TaRu3 in R-3m
functional: PET-OMat-S (machine-learned potential)
formation energy per atom: -0.2 eV atom⁻¹

t-Se, -2.25% [11-20] uniaxial strain
functional: PBE+D3(BJ)
effective mass of electrons: 0.09 m_0

SrHfFe2Ga10 in Pmmm
functional: r2SCAN
density of states within about 0.4 eV of the Fermi energy: 0.387 states/eV per atom

CuAlCl4 in P2/m, +1.2% [100] uniaxial strain
functional: LDA
effective mass of electrons: 0.43 m_0

SnGeN2 in Ima2, -1.5% biaxial strain parallel to (010)
functional: PBE
longest N–X distance (X = first-shell neighbor): 1.912 angstrom
lattice strain perpendicular to the (010) planes: 0.916 %

WMoTe4 in P21/m, +4.5% uniaxial strain along [100], other dimensions held
functional: PBEsol
density of states within about 0.4 eV of the Fermi energy: 0.385 states/eV per atom

LiSbS2 in P4/mmm
functional: PBEsol
formation energy per atom: -0.7 eV atom⁻¹

Li3VO4 in Pmn21, at a pressure of 3 GPa
functional: PBE
remark: doubtful
effective mass of electrons: 8.66 m_0

Cu2CdSnTe2S2 in Fmm2, +1% biaxial strain parallel to (001)
functional: HSE06+D3(BJ)-ATM
calculated lowest direct bandgap: 0.522 eV

Tl2ClI in Amm2
functional: rev-vdW-DF2
ρ_calc: 6.681 g/cm³
mean nearest-neighbor separation: 3.141 angstrom
cell parameter a: 5.031 angstrom
b: 4.516 angstrom
unit-cell parameter c: 12.49 angstrom
d_avg (Tl site to first-shell neighbours): 3.497 angstrom

Pb2SnTiO6 in P21/c, +3% biaxial strain parallel to (001)
functional: PBEsol
longest Pb–X distance (X = first-shell neighbor): 2.875 angstrom
lattice strain perpendicular to the (001) planes: -2.421 %

Pb2HfZrO6 in P4/mmm
functional: SevenNet-l3i5 (machine-learned potential)
VRH shear modulus G: 77.57 GPa
Young's modulus (Voigt–Reuss–Hill average): 200.2 GPa
elastic stiffness coefficient c11: 257.3 GPa
elastic stiffness coefficient c12: 133.0 GPa
elastic stiffness coefficient c13: 87.40 GPa
elastic stiffness coefficient c33: 302.6 GPa

SnSb2Te4, 2D sheet
functional: HSE06@PBE
calculated energy band gap: 0.8 eV

LaYO3 in P3m1
functional: B3LYP
calculated energy band gap: 5.9 eV

FeOCl, 2D sheet
functional: PBE
remark: not the ground state
work function Φ: 6.4 eV

Cd2Zn2S3Se in P3m1, +1.5% [0001] uniaxial strain
functional: PBE
calculated energy band gap: 1.1 eV

Hg2AuBi in F-43m
functional: PET-OMat-S (machine-learned potential)
elastic stiffness coefficient c11: 43.57 GPa
elastic stiffness coefficient c12: 52.99 GPa
elastic stiffness coefficient c44: -13.60 GPa

BaCaSn2O6 in Amm2
functional: PBEsol
remark: doubtful
m_h* (harmonic average over directions): 1.361 m_0

CoNiGeSi in Pmm2, -2.4% biaxial strain in the (010) plane
functional: PBEsol
volume per atom: 12 Å3/atom

GeBi2SeTe3 in Imm2
functional: PET-OMat-S (machine-learned potential)
softest optical mode frequency at q = 0 (negative if unstable): -66.67 cm-1

CsTlBrF2 in Imm2
functional: HSE06@PBE
remark: doubtful: the step to a band edge, which was taken from another method's bands, may not hold here
calculated lowest direct bandgap: 3.560 eV

cubic CsSnCl3 in Pm-3m
functional: RPBE
calculated energy band gap: 1.4 eV
expt.: band gap 2.83 eV (cubic perovskite, powder, 300 K, UV-visible diffuse reflectance)

Fe2PtNi9 in P4/mmm
functional: MACE-MPA-0 (machine-learned potential)
remark: without LO-TO splitting
ω_max(Γ): 257 cm-1

CrNiSe2 in P-3m1, at a pressure of 5 GPa
functional: PBE
density of states within about 0.2 eV of the Fermi energy: 0.580 states/eV per atom
mean Fermi speed: 3.307 10⁵ m/s
spin polarisation near the Fermi level: 52.73 %
maximum spin magnetic moment on a single atom: 2.665 μ_B

MgO in F-43m
functional: PBEsol+D3
volume per atom: 12 Å3/atom
expt.: MgO (Fm-3m): volume 9.31 Å³/atom (296 K, diffraction)

Hf4InAlC2 in P-6m2
functional: PET-OMat-S (machine-learned potential)
volume per atom: 17 Å3/atom

GaAlN2 in P-6m2
functional: PBE0
calculated energy band gap: 3.9 eV

AlB2N3 in Amm2, at a pressure of 1 GPa
functional: HSE06@PBE
calculated energy band gap: 4.6 eV

CeTe3, sheet
functional: LDA
maximum spin magnetic moment on a single atom: 0.649 μ_B

ZrC in Fm-3m, constrained to the TaC lattice
functional: PBEsol
density of states within about 0.2 eV of the Fermi energy: 0.134 states/eV per atom
VRH shear modulus G: 231.6 GPa
Young's modulus (Voigt–Reuss–Hill average): 585.3 GPa
elastic stiffness coefficient c11: 877.7 GPa
elastic stiffness coefficient c12: 180.3 GPa
elastic stiffness coefficient c44: 175.1 GPa
expt.: unstrained ZrC (cubic, Fm-3m): Young's modulus 406.7 GPa (ceramic, ASTM E1876 dynamic Young's modulus measurement); unstrained ZrC (face-centred cubic, Fm-3m): shear modulus 173 GPa

CsPbICl2 in P4/mmm
functional: r2SCAN
cell parameter a: 5.696 angstrom
unit-cell parameter c: 6.372 angstrom
ρ_calc: 4.320 g/cm³
mean nearest-neighbor separation: 3.152 angstrom

Cr2OsO6 in P42/mnm
functional: r2SCAN
calculated k-mesh bandgap (can be wider than the actual bandgap, values under 0.1 eV given as 0): 0.00 eV